{"formula": "cubic ZnTe", "case": "+1.5% uniaxial strain along [111]", "xc": "r2SCAN", "a-axis length [Å]": 6.131, "crystal density [g/cm3]": 5.562, "mean nearest-neighbour distance [Å]": 2.651, "min. Te–1NN distance [Å]": 2.651, "largest Te–ligand distance in the first coordination shell [Å]": 2.667, "average lateral strain [%]": -0.323, "observed": "unstrained ZnTe (cubic, F-43m): density = 5.51 g/cm³ (298 K); unstrained ZnTe (sphalerite, F-43m): a = 6.102 Å (298 K)"}
{"formula": "3C-SiC", "sg": "F-43m", "xc": "PET-OMAD-S (machine-learned potential)", "remark": "without LO-TO splitting", "ω_max(Γ) [1/cm]": 781, "observed": "highest zone-centre phonon = 797.5 cm⁻¹ (3C (zinc blende), 292 K, FTIR reflectance)"}
{"formula": "stannite Cu2ZnGeSe4", "case": "-2.4% uniaxial strain along [100]", "xc": "PBEsol", "remark": "without LO-TO splitting", "ω_max(Γ) [1/cm]": 263}
{"formula": "Sn2Ge7Si", "sg": "P1", "xc": "PBEsol", "bulk elastic modulus [GPa]": 62}
{"formula": "AuCd2GaO4", "sg": "I-42m", "xc": "r²SCAN+rVV10", "cell volume per atom [A^3/atom]": 14.7}
{"formula": "ordered YSc0.5Al0.5N2", "sg": "R3m", "xc": "PBEsol", "frequency of the lowest Γ-point optical mode (negative values denote imaginary frequencies) [1/cm]": 117.1}
{"formula": "BaRu2GeP", "sg": "I4mm", "xc": "PET-OMat-S (machine-learned potential)", "cell volume per atom [A^3/atom]": 21.2}
{"formula": "ordered CdGeAs0.5P1.5", "sg": "C2", "case": "+2% uniaxial strain along [100]", "xc": "PBEsol", "cell volume per atom [A^3/atom]": 23.0}
{"formula": "HfPt2Ag", "sg": "P4/mmm", "xc": "r2SCAN", "a-axis length [Å]": 3.439, "c-axis length [Å]": 5.740, "crystal density [g/cm3]": 16.55, "mean nearest-neighbour distance [Å]": 2.822}
{"formula": "Fe5SiAs", "sg": "P4/mmm", "case": "-1% biaxial strain in the (001) plane", "xc": "HSE06", "computed bandgap energy [eV]": 0.00}
{"formula": "LaRu2Ga3", "sg": "P6/mmm", "xc": "PBEsol", "elastic stiffness constant C33 [GPa]": 255.3, "elastic stiffness constant C44 [GPa]": 62.91, "direction-averaged ωp [eV]": 3.864, "ħω_p,ab [eV]": 3.064, "Drude plasma energy ħω_p along the c axis [eV]": 5.101, "orientationally averaged ρλ figure of merit [10⁻¹⁶ Ω m²]": 13.57}
{"formula": "Pb3CdTe4", "sg": "Cmmm", "xc": "r2SCAN", "cell volume per atom [A^3/atom]": 33.1}
{"formula": "Ti7Ge", "sg": "Pm-3", "case": "on the lattice of V7Ge", "xc": "HSE06", "N(E) within ~0.2 eV of EF [states/eV per atom]": 0.928}
{"formula": "Zr2S", "sg": "P63/mmc", "case": "+1.5% uniaxial strain along [0001], other dimensions held", "xc": "PET-OMAD-S (machine-learned potential)", "frequency of the lowest Γ-point optical mode (negative values denote imaginary frequencies) [1/cm]": 62.84}
{"formula": "NaGaO2", "sg": "R-3m", "case": "+2% biaxial strain in the (0001) plane", "xc": "HSE06", "computed smallest valence-to-conduction band gap at the same k-point [eV]": 4.964, "ΔE vs. the undeformed cell [meV atom⁻¹]": 9.384, "mean in-plane stress σ∥ (positive = tensile) [GPa]": 7.102}
{"formula": "HgIn4As4Te", "sg": "R3m", "xc": "PBEsol", "frequency of the lowest Γ-point optical mode (negative values denote imaginary frequencies) [1/cm]": 19.21}
{"formula": "V3PtN", "sg": "Pmmm", "xc": "HSE06", "E_f [eV atom⁻¹]": -0.82}
{"formula": "cubic Laves phase NbCo2", "case": "+1% biaxial strain in the (001) plane", "xc": "BLYP", "N(E) within ~0.2 eV of EF [states/eV per atom]": 1.774, "ΔE vs. the undeformed cell [meV atom⁻¹]": 2.416, "mean in-plane stress σ∥ (positive = tensile) [GPa]": 2.927}
{"formula": "AgLaF4", "sg": "P4/mmm", "xc": "PBEsol+D3(BJ)", "computed smallest valence-to-conduction band gap at the same k-point [eV]": 2.675}
{"formula": "LaPt3Al2", "sg": "P6/mmm", "case": "+4.5% shear strain between [0001] and [11-20]", "xc": "HSE12s", "computed bandgap energy [eV]": 0.00}
{"formula": "CsGeO6I", "sg": "P312", "xc": "PBE0+SOC", "elastic stiffness constant C33 [GPa]": 63.23, "elastic stiffness constant C44 [GPa]": 12.05, "Poisson's ratio from the Hill-averaged bulk and shear moduli": 0.298, "longitudinal acoustic velocity (polycrystalline average) [km/s]": 4.556, "polycrystalline shear wave velocity [km/s]": 2.445, "Debye temperature (elastic) [K]": 317.2}
{"formula": "Ta2AuAl", "sg": "I4/mmm", "xc": "PBEsol", "N(E) within ~0.2 eV of EF [states/eV per atom]": 0.616, "mean Fermi velocity ⟨vF⟩ [10⁵ m/s]": 4.375, "Voigt–Reuss–Hill shear modulus [GPa]": 54.04, "Hill Young's modulus EH [GPa]": 148.2, "elastic stiffness constant C11 [GPa]": 224.9, "elastic stiffness constant C12 [GPa]": 215.2}
{"formula": "Ca2ThTeS3", "sg": "Amm2", "xc": "PBEsol", "longitudinal acoustic velocity (polycrystalline average) [km/s]": 3.921, "polycrystalline shear wave velocity [km/s]": 2.248, "Debye temperature (elastic) [K]": 245.4}
{"formula": "ordered Cd0.25Hg0.75O", "sg": "Pm", "case": "+2% biaxial strain in the (010) plane", "xc": "BEEF-vdW", "computed smallest valence-to-conduction band gap at the same k-point [eV]": 0.935}